Computed values

crystal  symmetry  functional  bulk modulus [GPa]  expt.
Sn2HfSiO8  C2  MACE-MPA-0 (machine-learned potential)  19  -
Au6Pt6W3Mo  I4mm  MACE-MPA-0 (machine-learned potential)  199  -
palladium (Pd)  -  WC  206  bulk modulus 189 GPa (isothermal)
indium monophosphide (InP)  -  DFT (PBE)  60  bulk modulus 71.1 GPa
Sn3Ge3N8  Pm  DFT (PBEsol)  120  -
SnHfC2  Cm  PET-MAD-S 1.6 (machine-learned potential)  147  -
NbTaLi2O6  R-3  DFT (PBEsol)  149  -
Al5Ag  P2/m  EAM (force field)  91  -
AlRu4Ge3  Im-3m  DFT (PBE)  212  -
Pt3PdSc4Sb4  P-43m  MACE-MPA-0 (machine-learned potential)  109  -
PtMnSb  P42/mmc  SevenNet-l3i5 (machine-learned potential)  129  -
VFeBi  F-43m  r2SCAN meta-GGA  153  -
Sn2GeSi  P3m1  DFT (PBE)  47  -
Ti2NP  R-3m  PET-OMAD-S (machine-learned potential)  191  -
Al18Ta4WTi  Cmmm  DFT (PBEsol)  137  -
In2Sc2YN5  I4mm  PET-OMat-S (machine-learned potential)  164  -
GeBiSbTe4  R3m  optB88-vdW  31  -
GaIn5Sb6  Pm  DFT (PBEsol)  44  -
SrCa3  Pm-3m  MACE-MPA-0 (machine-learned potential)  16  -
GaAlIn4N6  Cm  PET-OMat-S (machine-learned potential)  136  -
MoSiC2  P63mc  DFT (PBE)  211  -
HfTaNbTiO8  Cmm2  SevenNet-l3i5 (machine-learned potential)  195  -
FeCu  P4/mmm  DFT (PBEsol)  170  -
Co2Li  P63/mmc  DFT (PBEsol)  117  -
GaInAl3P3As2  Pm  MACE-MPA-0 (machine-learned potential)  82  -
cubic perovskite potassium trifluoromanganate  Pm-3m  PET-OMat-S+D3(BJ) (machine-learned potential)  65  bulk modulus 64.89 GPa (perovskite, single crystal, 298 K, adiabatic, ultrasonic pulse)
Sn3STe2  P-3m1  MACE-MPA-0 (machine-learned potential)  42  -
Al2GaInO6  R3  SevenNet-0 (machine-learned potential)  189  -
anatase TiO2  I41/amd  rigid-ion Morse (force field)  189  bulk modulus 190 GPa (anatase, 298 K, isothermal)
Zn2Cd2SeTe3  R3m  Stillinger-Weber (force field)  50  -
GaInN2  Cm  DFT (PBE)  142  -
AlGaP2  P-4m2  SevenNet-l3i5 (machine-learned potential)  81  -